First-principles data

formula & symmetry & system & functional & remark & result & measured \\
\hline
(110)-oriented TaMn surface & Pm$\bar{3}$m, No. 221 & 10.7-Å-thick slab & DFT-HSE06 & doubtful & work function 4.81 eV & - \\
SrIr2SnSb & P4/nmm & (100) surface, 4.4 Å film & DFT-PBEsol & - & work function 3.70 eV & - \\
Pd$_5$PtCu$_4$ & P2/m, No. 10 & - & DFT-r2SCAN & - & density of states within about 0.4 eV of the Fermi level 0.814 states/eV per atom & - \\
NbNi$_2$Si$_2$ & I4/mmm, No. 139 & - & HSE12s & - & density of states within about 0.4 eV of the Fermi level 0.321 states/eV per atom & - \\
Pt$_2$SSe$_3$ & - & 2D form & HISS & - & ionization potential 6.55 eV & - \\
TaAlCo$_4$ & F$\bar{4}$3m, No. 216 & - & SCAN & - & density of states within about 0.4 eV of the Fermi level 1.207 states/eV per atom & - \\
HfRu$_3$C & Pm$\bar{3}$m, No. 221 & B$_{C}$, 1 in every 8 substituted & PET-MAD-S 1.6 (machine-learned potential) & - & substitution energy -0.61 eV & - \\
Ti$_2$Sn$_2$SSe$_7$ & P3m1, No. 156 & Va$_{Sn}$ (q = 0) (site 1 of 2), 36-atom supercell, elemental reference states & r2SCAN+D3(BJ)+SOC & doubtful: it includes the strain energy of another functional's geometry & formation energy 4.62 eV & - \\
L12 Fe$_3$Ge & - & - & SOGGA & - & density of states within about 0.4 eV of the Fermi level 0.966 states/eV per atom; spin polarisation near the Fermi level -46.27 %; largest spin moment on one atom 2.212 μB & ordered moment = 2.2 μB (for Fe, magnetization and Mossbauer spectroscopy) \\
(010)-oriented Zr$_2$ZnAl surface & Amm2, No. 38 & 8.4-Å-thick slab & r2SCAN+rVV10+SOC & - & density of states within about 0.2 eV of the Fermi level 1.036 states/eV per atom & - \\
(0001)-oriented Au$_2$Sn$_3$ surface & P6$_3$/mmc, No. 194 & 19.7-Å-thick slab & DFT-HSE06 & - & computed band gap 0.00 eV & - \\
(110)-oriented strontium hexafluorogermanate surface & Fm$\bar{3}$m, No. 225 & 14.9-Å-thick slab & DFT-r2SCAN & - & electron affinity 2.54 eV & - \\
K2LaRuO6 & Fm-3m & neutral O vacancy, 30-atom cell & DFT-r2SCAN & - & largest shift of a host atom 0.582 Å & - \\
PdAu$_2$Zn$_6$ & C2/m, No. 12 & - & r2SCAN+SOC & doubtful: it includes the strain energy of another functional's geometry & formation energy -0.28 eV per atom & - \\
CaAg$_2$In & - & (10$\bar{1}$0)-oriented slab, ca. 8 Å thick, in the ordered crystal's own setting & DFT-HSE06 & - & work function 3.34 eV & - \\
ZrPd6Zn & P4/mmm & neutral Zn vacancy, 32-atom cell & DFT-r2SCAN & - & density of states within about 0.4 eV of the Fermi level 0.655 states/eV per atom & - \\
Ba15ZrCa8Au8 & I4mm & - & DFT-r2SCAN & - & lattice constant a 11.00 Å; lattice constant c 21.35 Å & - \\
(101)-oriented Ta$_4$CoP surface & P4/mcc, No. 124 & 5.7-Å-thick slab & HSEsol & - & density of states within about 0.2 eV of the Fermi level 0.519 states/eV per atom & - \\
(110)-oriented aluminum(III) oxide surface & C2/c, No. 15 & 9.3-Å-thick slab & MACE-MPA-0 (machine-learned potential) & - & surface energy 1.21 J/m² & Al2O3 (phase not stated): mean surface energy = 0.905 J/m² (polycrystal) \\
(11$\bar{2}$0)-oriented MgMoN$_2$ surface & P6$_3$/mmc, No. 194 & 4.3-Å-thick slab & DFT-r2SCAN & doubtful: the gap is so narrow that the bands may be crossed or inverted & computed smallest direct gap 0.127 eV & - \\
(010)-oriented MoSi$_3$C$_4$ surface & Cm, No. 8 & 4.6-Å-thick slab & DFT-PBEsol & - & surface energy 2.21 J/m² & - \\
BaMgAsH & P3m1, No. 156 & Ge$_{As}$, 1 in every 9 substituted & PET-OMat-S (machine-learned potential) & - & substitution energy 1.73 eV & - \\
U2N2Te & P-3m1 & neutral N vacancy, 30-atom cell, from the pure elements & DFT-PBEsol & - & formation energy 4.10 eV & - \\
CaNi$_4$Ga$_6$ & P$\bar{6}$m2, No. 187 & - & OFR2 & - & formation energy -0.41 eV per atom & - \\